Formula	Symmetry	System	Theory	Remark	Magnetization M [μB per atom]	observed
InFeO3	P63/mmc	-3% biaxial strain in the (0001) plane, other dimensions held	PBEsol	-	0.50	-
ordered MnS0.5Se0.5	C2/m	+1.6% uniaxial strain along [001], other dimensions held	HSE06	-	0.00	-
VOCl	-	sheet, +2% biaxial strain in its plane	HSE06	-	0.67	-
CoBi2SnO6	R3	-	PBE	-	0.11	-
ordered Ta0.5Nb0.5Co2	F-43m	+2% uniaxial strain along [001]	LDA	-	0.00	-
LaMnSi2	Cmcm	-	SCAN	-	0.51	saturation moment per atom 0.45 μB (powder, 4.2 K, magnetisation extrapolated to infinite field)
HfMo3O8	Immm	-	BLYP	-	0.48	-
RuIr	Pm-3m	-	r²SCAN+rVV10	-	1.15	-
WTi3O8	C2/m	+2% biaxial strain in the (001) plane	HSE06	-	0.17	-
Mn2SeTe	C222	-	r²SCAN	-	0.00	-
Sc2V2GeSi	P4mm	-	r²SCAN	-	0.18	-
Mo3ReS5Se3	P3m1	-	PBE	-	0.05	-
Li4TiNi3O8	C2/m	-	r²SCAN	-	0.25	-
MnNbAs2	P-3m1	-2% biaxial strain in the (0001) plane	r²SCAN	-	0.63	-
Li6Cr2O7	P21/c	-	PBE+U	-	0.00	-
Mn4FeC2	P1	-	PBE	-	0.00	-
Co2Pd	Cmcm	spins ferromagnetic	r²SCAN+rVV10	-	1.34	-
ZnNiF5	P21/c	-	r²SCAN	-	0.00	-
LaCrGe3	P63/mmc	spins ferromagnetic	PBE	-	0.27	LaCrGe3 (hexagonal, P63/mmc): saturation moment per atom 0.25 μB
MnZn4	Im-3m	-	WC	not the ground state	0.00	-
Sr4Co6O13	Fmm2	-	PBE+U	-	0.00	-
PbVO3	P4mm	spins ferromagnetic	optB86b-vdW	-	0.20	-
Co2FeSn	Fm-3m	on the lattice of Os2FeSn	PBEsol	-	1.49	Co2FeSn (Fm-3m): saturation moment per atom 1.295 μB (film, 5 K, magnetometry)
MnZnCl2Br2	C2/m	on the lattice of MnNiCl2Br2	LDA	-	0.83	-
Na2CrFeF6	C2/m	-	r²SCAN	-	0.77	-
PrBiTe2Cl2	P4mm	-	PBEsol	-	0.33	-
Fe4Ni	I4/mmm	-	PBEsol	-	2.06	Fe0.8Ni0.2 (alloy): saturation moment per atom 2.22 μB
CuGaTi2O6	P4/mmm	-	r²SCAN	-	0.03	-
Ba2CrO3F	P4/nmm	-	r²SCAN	-	0.43	-
CoNiO4	-	ultrathin sheet, +2% uniaxial strain along a shortest lattice vector	HSE06	-	0.17	-
BiVS4	P-6m2	-	LDA	-	0.11	-
antiperovskite Fe2Ni2N	P4/mmm	+2.4% biaxial strain in the (001) plane	PBE	-	1.27	-